We ran PBEsol on Ta2Ru2PtCo3 [C2/m, No. 12] and found that its crystal density is 14.67 g cm⁻³, its average nearest-neighbour interatomic distance is 2.632 angstrom, its cell parameter a is 9.061 angstrom, its unit-cell parameter b is 5.362 angstrom, its lattice constant c is 5.333 angstrom and its conventional-cell β is 125.1 °. When ScTe2As3Se [R3m] is calculated with PBE+D3(BJ), the crystal density is 6.066 g cm⁻³, the average nearest-neighbour interatomic distance is 2.747 angstrom, the cell parameter a is 3.948 angstrom, the lattice constant c is 36.74 angstrom and the avg. 1NN shell distance (As site) is 3.143 angstrom. When Na2SbNbO6 [P4/mmm, No. 123] is calculated with PBEsol, the crystal density is 4.859 g cm⁻³, the average nearest-neighbour interatomic distance is 2.129 angstrom, the cell parameter a is 3.942 angstrom, the lattice constant c is 7.845 angstrom and the average Na-site bond length (12 nearest neighbors) is 2.783 angstrom. When 4H-SnSe2 [P63mc] is calculated with PBE+D3(BJ), the crystal density is 5.993 g cm⁻³, the average nearest-neighbour interatomic distance is 2.732 angstrom, the cell parameter a is 3.838 angstrom, the lattice constant c is 12.02 angstrom and the average Se-site bond length (3 nearest neighbors) is 2.732 angstrom. Experimentally, SnSe2 (trigonal, P-3m1) has a density of 6.01 g/cm³. We ran r2SCAN on ordered InP0.375As0.625 [P2, No. 3] and found that its crystal density is 5.247 g cm⁻³, its average nearest-neighbour interatomic distance is 2.592 angstrom, its cell parameter a is 8.531 angstrom, its unit-cell parameter b is 6.030 angstrom, its lattice constant c is 9.532 angstrom and its conventional-cell β is 116.5 °. When AgZnSi [P-6m2] is calculated with PBE, the crystal density is 6.521 g cm⁻³, the average nearest-neighbour interatomic distance is 2.603 angstrom, the cell parameter a is 4.304 angstrom, the lattice constant c is 9.586 angstrom and the average Ag-site bond length (12 nearest neighbors) is 2.963 angstrom. When ordered Bi2Se1.5Te1.5 [Cm, No. 8] is calculated with PBE+D3(BJ), the crystal density is 8.042 g cm⁻³, the average nearest-neighbour interatomic distance is 2.884 angstrom, the cell parameter a is 15.21 angstrom, the unit-cell parameter b is 4.181 angstrom, the lattice constant c is 9.472 angstrom and the conventional-cell β is 93.86 °. When In2AlAsSb2 [Pm] is calculated with PBE, the crystal density is 4.983 g cm⁻³, the average nearest-neighbour interatomic distance is 2.669 angstrom, the cell parameter a is 7.779 angstrom, the unit-cell parameter b is 4.476 angstrom, the lattice constant c is 11.01 angstrom and the conventional-cell β is 90.08 °. We ran LDA on ordered Ge0.5Sn0.5TaC [P3m1, No. 156] and found that its crystal density is 9.743 g cm⁻³, its average nearest-neighbour interatomic distance is 2.154 angstrom, its cell parameter a is 3.362 angstrom, its lattice constant c is 10.05 angstrom and its avg. 1NN shell distance (Ta site) is 2.034 angstrom. When face-centered cubic barium metal is calculated with PBEsol, the crystal density is 3.872 g cm⁻³, the average nearest-neighbour interatomic distance is 4.367 angstrom, the cell parameter a is 6.176 angstrom and the average Ba-site bond length (12 nearest neighbors) is 4.367 angstrom. In experiments on Ba (Im-3m), the density is 3.594 g/cm³ (at STP). We ran PBEsol on TaWCo6 [P4/mmm, No. 123] and found that its crystal density is 13.13 g cm⁻³, its average nearest-neighbour interatomic distance is 2.501 angstrom, its cell parameter a is 3.567 angstrom, its lattice constant c is 7.136 angstrom and its average W-site bond length (12 nearest neighbors) is 2.503 angstrom. We ran PBE on zinc-blende Si0.5Ge0.5 (-1.2% isotropic strain within the (110) plane) and found that its crystal density is 3.855 g cm⁻³, its average nearest-neighbour interatomic distance is 2.409 angstrom, its minimum first-shell coordination distance d_min of Si is 2.409 angstrom, its first-shell Si bond distance (max.) is 2.422 angstrom and its lattice strain perpendicular to the (110) planes is 0.568 %. We ran PBEsol on In2AuSb3 [Cc, No. 9] and found that its crystal density is 6.734 g cm⁻³, its average nearest-neighbour interatomic distance is 2.702 angstrom, its cell parameter a is 7.982 angstrom, its unit-cell parameter b is 13.26 angstrom, its lattice constant c is 7.860 angstrom and its conventional-cell β is 110.2 °. We ran r2SCAN on HgS (mercuric sulfide) [P6_3mc, No. 186] and found that its crystal density is 7.382 g cm⁻³, its average nearest-neighbour interatomic distance is 2.570 angstrom, its cell parameter a is 4.199 angstrom, its lattice constant c is 13.71 angstrom and its average Hg-site bond length (4 nearest neighbors) is 2.571 angstrom. In the lab, HgS (phase not stated) shows a density of 8.09 g/cm³. We ran rev-vdW-DF2 on FeWS3Se [P3m1, No. 156] and found that its crystal density is 6.525 g cm⁻³, its average nearest-neighbour interatomic distance is 2.371 angstrom, its cell parameter a is 3.222 angstrom, its lattice constant c is 11.74 angstrom and its average Fe-site bond length (6 nearest neighbors) is 2.272 angstrom. We ran PBEsol on CaCuHfO4 [I4mm, No. 107] and found that its crystal density is 7.184 g cm⁻³, its average nearest-neighbour interatomic distance is 2.028 angstrom, its cell parameter a is 3.741 angstrom and its lattice constant c is 11.43 angstrom. When Ni4SnSi [P-6m2] is calculated with PBE, the crystal density is 8.371 g cm⁻³, the average nearest-neighbour interatomic distance is 2.404 angstrom, the cell parameter a is 4.119 angstrom, the lattice constant c is 5.152 angstrom and the average Sn-site bond length (11 nearest neighbors) is 2.608 angstrom. We ran PBEsol on HfZrSi2O8 [C222] and found that its crystal density is 5.546 g cm⁻³, its average nearest-neighbour interatomic distance is 1.830 angstrom, its cell parameter a is 5.254 angstrom, its unit-cell parameter b is 9.844 angstrom, its lattice constant c is 5.254 angstrom and its average Si-site bond length (6 nearest neighbors) is 1.834 angstrom. We ran PBEsol on La2YAlO6 [P3m1] and found that its crystal density is 5.931 g cm⁻³, its average nearest-neighbour interatomic distance is 2.186 angstrom, its cell parameter a is 3.699 angstrom, its lattice constant c is 11.57 angstrom and its average Al-site bond length (4 nearest neighbors) is 2.053 angstrom. We ran PBEsol on PtPdSi [F-43m, No. 216] (+1.5% isotropic strain within the (001) plane) and found that its crystal density is 11.93 g cm⁻³, its average nearest-neighbour interatomic distance is 2.461 angstrom, its minimum first-shell coordination distance d_min of Pd is 2.461 angstrom, its first-shell Pd bond distance (max.) is 2.461 angstrom and its lattice strain perpendicular to the (001) planes is -1.937 %. We ran PBE on zinc-blende gallium(III) phosphide [F-43m, No. 216] and found that its crystal density is 4.003 g cm⁻³, its average nearest-neighbour interatomic distance is 2.385 angstrom, its cell parameter a is 5.508 angstrom and its average P-site bond length (4 nearest neighbors) is 2.385 angstrom. As measured, it has a density of 4130 kg/m³, or 4.13 g/cm³ (cubic -43m) and a = 5.45 Å (zincblende, table headed low temperature). When FeCo2Pd4 [R-3m, No. 166] is calculated with PBEsol, the crystal density is 10.80 g cm⁻³, the average nearest-neighbour interatomic distance is 2.591 angstrom, the cell parameter a is 2.667 angstrom, the lattice constant c is 44.88 angstrom and the average Pd-site bond length (12 nearest neighbors) is 2.661 angstrom. We ran PBE+D3(BJ) on VZr3S2Se6 [Pm, No. 6] and found that its crystal density is 5.327 g cm⁻³, its average nearest-neighbour interatomic distance is 2.554 angstrom, its cell parameter a is 6.270 angstrom, its unit-cell parameter b is 3.620 angstrom, its lattice constant c is 11.85 angstrom and its conventional-cell β is 90.57 °. We ran PBEsol on PtSn4 [Ccce, No. 68] and found that its crystal density is 9.475 g cm⁻³, its average nearest-neighbour interatomic distance is 2.791 angstrom, its cell parameter a is 6.429 angstrom, its unit-cell parameter b is 11.43 angstrom, its lattice constant c is 6.390 angstrom and its average Pt-site bond length (8 nearest neighbors) is 2.791 angstrom. As measured, PtSn4 (Ccce) has a = 6.426, b = 11.381, c = 6.397 Å (diffraction, on the paper's own axes). When LaFeO3 (lanthanum orthoferrite) [R-3c, No. 167] is calculated with PBEsol, the crystal density is 7.204 g cm⁻³, the average nearest-neighbour interatomic distance is 2.035 angstrom, the cell parameter a is 5.442 angstrom, the lattice constant c is 13.09 angstrom and the average La-site bond length (6 nearest neighbors) is 2.576 angstrom. In experiments on LaFeO3 (orthorhombic perovskite, Pbnm, Pnma), the density is 6.705 g/cm³ (powder, XRD Rietveld refinement). When AlNbTe2 [P-3m1, No. 164] is calculated with PBE, the crystal density is 6.465 g cm⁻³, the average nearest-neighbour interatomic distance is 2.900 angstrom, the cell parameter a is 3.676 angstrom, the lattice constant c is 8.231 angstrom and the average Al-site bond length (12 nearest neighbors) is 3.377 angstrom. We ran PBE on LaNiHgSi [Cmmm, No. 65] and found that its crystal density is 8.487 g cm⁻³, its average nearest-neighbour interatomic distance is 2.595 angstrom, its cell parameter a is 4.247 angstrom, its unit-cell parameter b is 17.82 angstrom, its lattice constant c is 4.407 angstrom and its average Hg-site bond length (4 nearest neighbors) is 2.672 angstrom. We ran PBE on SnPbSi6 [R3m, No. 160] and found that its crystal density is 4.225 g cm⁻³, its average nearest-neighbour interatomic distance is 2.466 angstrom, its cell parameter a is 8.222 angstrom, its lattice constant c is 9.959 angstrom and its average Pb-site bond length (4 nearest neighbors) is 2.661 angstrom. When cubic perovskite RbZnF3 [Pm-3m] (-1% biaxial strain in the (110) plane) is calculated with PBEsol, the crystal density is 5.052 g cm⁻³, the average nearest-neighbour interatomic distance is 2.207 angstrom, the minimum first-shell coordination distance d_min of F is 2.032 angstrom, the first-shell F bond distance (max.) is 2.050 angstrom and the lattice strain perpendicular to the (110) planes is 0.827 %. We ran PBEsol on TaN (tantalum mononitride) [P6_3/mmc, No. 194] and found that its crystal density is 15.24 g cm⁻³, its average nearest-neighbour interatomic distance is 2.208 angstrom, its cell parameter a is 2.907 angstrom, its lattice constant c is 11.61 angstrom and its average Ta-site bond length (6 nearest neighbors) is 2.219 angstrom. In experiments on TaN (ε, hexagonal B35), the density is 14.3 g/cm³. We ran PBE on Sn3SSeTe [Imm2, No. 44] and found that its crystal density is 5.724 g cm⁻³, its average nearest-neighbour interatomic distance is 2.921 angstrom, its cell parameter a is 4.289 angstrom, its unit-cell parameter b is 6.144 angstrom, its lattice constant c is 13.10 angstrom and its average Sn-site bond length (6 nearest neighbors) is 3.071 angstrom. When stishovite (silicon dioxide) is calculated with PBEsol, the crystal density is 4.234 g cm⁻³, the average nearest-neighbour interatomic distance is 1.765 angstrom, the cell parameter a is 4.195 angstrom, the lattice constant c is 2.678 angstrom and the smallest separation between any silicon atom and another atom is 1.765 angstrom. In experiments on it, the density is 4.28 g/cm³ (stishovite, 298 K, crystallographic) and a = 4.18, c = 2.66 Å (stishovite, 298 K).